First-principles data

tetragonal silver aluminum diselenide (P-4m2), +1.5% biaxial strain parallel to (001), zero out-of-plane strain
functional: RS-DDH
calculated minimum direct band gap: 1.656 eV
measured: unstrained AgAlSe2 (I-42d): band gap = 2.55 eV

rhombohedral CsK2BiF6 (R3), fixed CsRb2BiF6 cell
functional: HISS+SOC
calculated minimum direct band gap: 6.304 eV

rhombohedral Al2PAs (R3m), ε_biax = +1.5% in the (0001) plane
functional: TASK
calculated minimum direct band gap: 3.237 eV

ZnInPS (R3m), on the lattice of ZnGaPS
functional: HSE06
calculated minimum direct band gap: 1.903 eV

rhombohedral RbIF6 (R-3m)
functional: r2SCAN
calculated minimum direct band gap: 4.375 eV

orthorhombic Bi2Se2Te (Immm)
functional: rev-vdW-DF2
remark: doubtful: the gap is so narrow that the bands may be crossed or inverted
calculated minimum direct band gap: 0.133 eV
measured: Bi2Se2Te (alloy, R-3m): band gap = 0.25 eV (ARPES at 10-80 K)

rhombohedral Pb5S3Se2 (R-3m), -3% uniaxial strain parallel to [0001]
functional: HSE06
calculated minimum direct band gap: 0.737 eV
E_strain: 4.189 meV/atom
stress along the uniaxial loading direction (positive for tension): -1.562 GPa

orthorhombic BiSbO3 (Pna21), -3% uniaxial strain parallel to [100]
functional: PBE0-1/3
calculated minimum direct band gap: 4.730 eV

orthorhombic cesium lead tribromide, +1.6% uniaxial strain parallel to [001]
functional: HSE06
calculated minimum direct band gap: 3.890 eV

tetragonal In2CdF4 (I4/mmm), +3.6% biaxial strain parallel to (001), zero out-of-plane strain
functional: HSE06
calculated minimum direct band gap: 2.093 eV

In4NP3 (P-4m2)
functional: evGW@r2SCAN
calculated minimum direct band gap: 0.396 eV

rhombohedral CdZn6Te7 (R3m)
functional: HISS+SOC
calculated minimum direct band gap: 2.048 eV

hexagonal close-packed argon, under an applied pressure of 8 GPa
functional: GW (G0W0 from r2SCAN)
calculated minimum direct band gap: 13.65 eV
measured: Ar (solid, Fm-3m) at ambient pressure: band gap = 14.16 eV

InAl3Sb4 (Pmm2), +0.8% uniaxial strain along [100]
functional: PBE0
calculated minimum direct band gap: 2.284 eV

cubic Cs2RbAlF6 (Fm-3m)
functional: DD-RSH-CAM
calculated minimum direct band gap: 13.03 eV

orthorhombic strontium orthogermanate (Fddd)
functional: HISS
calculated minimum direct band gap: 6.255 eV

tetragonal Sc3AlN4 (I4/mmm), under an applied pressure of 10 GPa
functional: PBEsol
calculated minimum direct band gap: 0.157 eV

GeSiS2Se2 (C2)
functional: r2SCAN0
calculated minimum direct band gap: 3.817 eV

orthorhombic potassium metagallate (Pna21)
functional: HSE06
calculated minimum direct band gap: 4.884 eV

tetragonal NaLiIn2Te4 (I-4)
functional: HSE06
calculated minimum direct band gap: 2.171 eV

triclinic LaYO4 (P1), ε_biax = +1.5% in the (010) plane
functional: PBEsol
calculated minimum direct band gap: 2.756 eV

tetragonal Cs4OBrI (I4mm)
functional: HSE06
calculated minimum direct band gap: 1.916 eV
hole effective mass (harmonic mean over directions): 1.046 m_e

cubic MgPbF6 (Fm-3m)
functional: optB88-vdW
calculated minimum direct band gap: 2.674 eV

cubic RbK2P (Fm-3m)
functional: r2SCAN
calculated minimum direct band gap: 1.567 eV

h-boron nitride (P63/mmc), -0.5% uniaxial strain parallel to [11-20]
functional: HSE06
calculated minimum direct band gap: 5.978 eV
measured: BN (hexagonal (layered), P63/mmc): smallest direct gap = 6.42 eV (film, 300 K, photocurrent excitation spectroscopy)

TlSe-type KInS2 (I4/mcm)
functional: LDA
calculated minimum direct band gap: 2.021 eV

orthorhombic Y2ScInN4 (Cmmm)
functional: DD-RSH-CAM
calculated minimum direct band gap: 1.926 eV

tetragonal In2GaP2Sb (I-4m2), under an applied pressure of 0.5 GPa
functional: HSEsol
calculated minimum direct band gap: 0.722 eV

monoclinic MgSnP2O8 (C2/m)
functional: B3PW91
calculated minimum direct band gap: 5.248 eV

orthorhombic InSnF5 (Immm)
functional: DD-RSH-CAM
calculated minimum direct band gap: 5.803 eV

tetragonal Na2PH (I4mm), fixed Na2AsH cell
functional: mTASK
calculated minimum direct band gap: 4.243 eV

trigonal HgCdS2 (P3m1)
functional: HSE06
calculated minimum direct band gap: 1.234 eV